| Crystal | Symmetry | System | Theory | Result | lab value |
|---|---|---|---|---|---|
| Co4Ga3Sn | #123 | - | LDA | average DOS within approximately ±0.2 eV of the Fermi level 0.634 states/eV per atom | - |
| kesterite CZGS | #82 | - | HSE12s | calculated Eg^dir 2.337 eV; harmonic average of the effective mass of holes over crystal directions 0.573 m0; polycrystalline shear modulus in the Voigt-Reuss-Hill approximation 34.84 GPa; aggregate Young's modulus Y (VRH) 90.35 GPa; c11 101.8 GPa; c12 57.19 GPa | band gap = 2.25 eV (single crystal, spectroscopic ellipsometry at room temperature) |
| Mg3Y4Ga | #123 | +4.5% biaxial strain in the (001) plane, other dimensions held | r2SCAN | average distance from each atom to its closest neighbor 3.314 Å; shortest Mg–neighbor distance in the first coordination shell 3.354 Å; longest Mg–X distance (X = first-shell neighbor) 3.896 Å | - |
| WRe2S6 | #187 | - | BEEF-vdW | average DOS within approximately ±0.2 eV of the Fermi level 0.699 states/eV per atom | - |
| RbGeCl3 | R-3 | - | PBEsol | calculated Eg^dir 3.904 eV | RbGeCl3 (P21/m): optical gap = 3.9 eV (powder, UV-visible absorption edge) |
| LaNi7O12 | #204 | - | HSE06 | maximum spin magnetic moment on a single atom 1.142 μ_B | - |
| Y4H11F | Cm | - | r2SCAN | atomic volume 10 Å³/atom | - |
| Au2Mn | #139 | - | OFR2 | magnetic moment per atom 1.3 Bohr magnetons per atom | saturation moment per atom = 1.16 μB (in a saturating field, field-induced ferromagnetic state, above 20 kOe) |
| ThCr2Ge2 | #139 | at 7.5 GPa | r2SCAN+rVV10 | average DOS within approximately ±0.2 eV of the Fermi level 0.395 states/eV per atom; maximum spin magnetic moment on a single atom 3.150 μ_B | - |
| Ta5WCo6 | #71 | on the lattice of Ta5WMo6 | PBEsol | calculated energy gap 0.0 eV | - |
| LuScCu2O2Se2 | P4mm | at 10 GPa | HSE06+BSE | index of refraction at 589 nm (excitons included) 3.019 | - |
| ScTaCoZn | #99 | - | PBEsol | average DOS within approximately ±0.2 eV of the Fermi level 0.740 states/eV per atom; average vF 2.596 10⁵ m/s | - |